MACE-MPA-0 (machine-learned potential) predicts that CrWSb2 (No. 187) (remark: not the ground state; doubtful: it relaxed to a cell whose proportions differ from the given one's by over 8%) has a bulk modulus of 76 GPa.
MACE-MPA-0 (machine-learned potential) predicts that Zn2CrTe3 (No. 44) has a bulk modulus of 40 GPa.
r2SCAN gives yttrium monoselenide (No. 225) (on the lattice of YS) a bulk modulus of 140 GPa. In experiments on YSe (Fm-3m), the bulk modulus is 82 GPa (powder, high-pressure energy-dispersive XRD).
MACE-MPA-0 (machine-learned potential) predicts that TiPt2IrSi4 (No. 6) has a bulk modulus of 162 GPa.
PBE gives RbCsFCl (No. 99) a bulk modulus of 13 GPa.
GFN1-xTB (tight binding) predicts that Ge4Sn (No. 119) has a bulk modulus of 68 GPa.
MACE-MPA-0 (machine-learned potential) gives rock-salt VN (Fm-3m) a bulk modulus of 290 GPa. Experiment gives VN (Fm-3m) a bulk modulus of 267.7 GPa (film, from elastic constants measured by line-focus acoustic microscopy).
PET-MAD-S 1.6 (machine-learned potential) predicts that Hf3Mo3CN5 (P2/m) has a bulk modulus of 251 GPa.